Computed values

| crystal | symmetry | case | functional | remark | result | observed |
|---|---|---|---|---|---|---|
| ScSn4Ta2 | I4/mmm | - | HSE06 | - | DOS near EF (about ±0.2 eV) 0.630 states/eV per atom | - |
| Cd4Se2SnTe3 | R-3m | - | r²SCAN | doubtful | DOS near EF (about ±0.2 eV) 0.212 states/eV per atom | - |
| Hf3N6Ta2W | P3m1 | - | PBEsol+SOC | - | DOS near EF (about ±0.4 eV) 0.324 states/eV per atom | - |
| C6H6IAs | P21/m | - | r2SCAN+D3(BJ) | - | ΔEf 0.0 eV per atom | - |
| Ga2Mg2S5 | P-3m1 | under biaxial strain of -1% in the (0001) plane | sX-LDA | - | computed Eg 2.2 eV | - |
| AsHf4Ni | P4/mcc | - | PBEsol | - | minimum optical phonon frequency ω_min at the Γ point (imaginary modes negative) 78.93 cm^-1 | - |
| Co3PdV2 | C2 | keeping the V2Co3Ni lattice | PBEsol | - | magnetization M 0.2 μ_B/atom | - |
| AuBr3ClFe | P1 | - | r2SCAN+D3(BJ) | - | maximum local spin moment 3.808 μB | - |
| LaTaO4 | Pbca | -2.4% biaxial strain in the (001) plane | PET-OMAD-S (machine-learned potential) | - | cell volume per atom 14 Å^3/atom | unstrained LaTaO4 (Pbca): volume 13.66 Å³/atom (diffraction) |
| Br6MgSbTl | P312 | - | PET-OMAD-S (machine-learned potential) | - | cell volume per atom 34 Å^3/atom | - |
| Ag2S3Ti | Cmc2_1 | keeping the Ag2GeS3 lattice | Hartree-Fock | - | computed Eg 8.0 eV | - |
| BiLa2Te | Pmmm | - | PBEsol | - | computed Eg 0.0 eV | - |
| CSe2 (carbon diselenide) | P4_2/mnm | - | r2SCAN+D3(BJ) | - | elastic tensor component C11 6.73 GPa; elastic tensor component C12 3.12 GPa; elastic tensor component C13 6.20 GPa; elastic tensor component C33 6.72 GPa; elastic tensor component C44 3.80 GPa | - |
| ordered Ta0.5Nb0.5Fe2Pt | P4/mmm | ferromagnetically ordered | SCAN+rVV10 | doubtful: it includes the strain energy of another functional's geometry | ΔEf -0.4 eV per atom | - |
| NbSe2 (niobium(IV) selenide) | P6_3mc | - | HSE06+D3(BJ) | - | computed Eg 0.0 eV | NbSe2 (trigonal prismatic polymorph): band gap 0 eV (a metal, no gap) |
| C8NbSi2Ti4W | Pm | - | r²SCAN | - | DOS near EF (about ±0.4 eV) 0.296 states/eV per atom | - |